GGA-PBEsol gives La$_{2}$ScAlO$_{6}$ (R$\bar{3}$, No. 148) (ε$_{biax}$ = -1% in the (0001) plane) an average volume per atom of 11.8 Å³/atom.
GGA-PBEsol gives In2Ga2P3Sb (Cm) an average volume per atom of 24.6 Å³/atom.
LDA predicts that linnaeite (Co$_{3}$S$_{4}$) has an average volume per atom of 13.4 Å³/atom. Measurements on it find a volume of 14.91 Å³/atom (diffraction).
PET-OMAD-S+D3(BJ) (machine-learned potential) gives Mg$_{2}$CaCl$_{6}$ (C2/m, No. 12) an average volume per atom of 22.6 Å³/atom.